Computed values

Formula; Space group; Case; experimental value; Method; Remark; Result
Heusler TiCo2Sn; -; -; formation enthalpy = -0.398 eV/atom (powder, 298 K, high-temperature direct synthesis calorimetry); GGA-PBEsol; -; heat of formation -0.4 eV/atom
ScGaN2; R-3m; -; -; SCAN; -; calculated E_gap 1.9 eV
Ba2FeTe3; P-6; -; -; r²SCAN; -; magnetic moment per atom 0.7 μ_B/atom
YOBr; -; two-dimensional (2D) nanosheet, same cell size and shape as SbOBr; -; LDA; -; electron affinity χ 3.0 eV
SnBi2Te4; -; two-dimensional (2D) nanosheet; -; GGA-PBEsol; -; electron affinity χ 4.4 eV
Ga5Al3N8; Cm; +2.4% (001) biaxial strain, out-of-plane dimension fixed; -; LDA; -; hole effective mass m_h* harmonically averaged over directions 0.482 mₑ
Mg4SnZnO6; P2/m; pressure: 2 GPa; -; GGA-PBEsol; -; "maximum first-shell O–neighbour separation r_max 2.390 Å; volume change -1.366 %"
LuBa2Cu3O6; P4/mmm; under uniaxial strain of +0.8% in the [001] direction; unstrained LuBa2Cu3O6 (P4/mmm): volume = 14.55 Å³/atom (diffraction); GGA-PBE; -; volume per atom 15 Å3/atom
In5GaAlN7; R3m; -2.4% isotropic strain within the (0001) plane; -; BLYP; doubtful: the gap is so narrow that the bands may be crossed or inverted; calculated direct gap E_g,dir 0.058 eV
Tl2Na3Ag3Se4; Cm; same cell size and shape as K2Na3Ag3Se4; -; GGA-PBE; doubtful; electron effective mass 0.58 mₑ
W2Mo2Se3Te5; P3m1; under uniaxial strain of +1% in the [0001] direction; -; rev-vdW-DF2; -; "a 3.442 Å; lattice parameter c 27.69 Å; density ρ 8.383 g/cm3; mean nearest-neighbor separation 2.658 Å; shortest Mo–neighbor distance in the first coordination shell 2.562 Å; maximum first-shell Mo–neighbour separation r_max 2.725 Å"
rock salt LaN; Fm-3m; -; -; PW91; -; "Voigt–Reuss–Hill shear modulus 71.42 GPa; Young's modulus E in the Hill approximation 179.4 GPa; C11 209.6 GPa; C12 79.08 GPa; C44 75.84 GPa; Poisson's ratio (Voigt–Reuss–Hill average) 0.256"